Calculated properties

formula & symmetry & lab value & functional & remark & volume per atom [Å³ per atom] \\
\hline
Rb2SiGeH6 & Pm & - & hybrid DFT (HSE06) & - & 19 \\
Cu2Ge4Sb5As & Cm & - & DFT (r2SCAN) & - & 27 \\
Sn2F3Br & Cmcm & - & DFT-PBEsol & - & 21 \\
Cr-Ir compound Cr7Ir & I4/mmm & - & DFT-PBEsol & doubtful & 12 \\
Ti3Cu2 & I4/mmm & - & HSE03 & - & 15 \\
SrHfAu2 & P4/mmm & - & optB86b-vdW & - & 23 \\
magnesium molybdate & Cmcm & MgMoO4 (C2/m): volume 13.23 Å³/atom (293 K, diffraction) & DFT-PBEsol & - & 13 \\
A15 Ta3Sn & - & volume 18.36 Å³/atom (diffraction) & DFT (r2SCAN) & - & 19 \\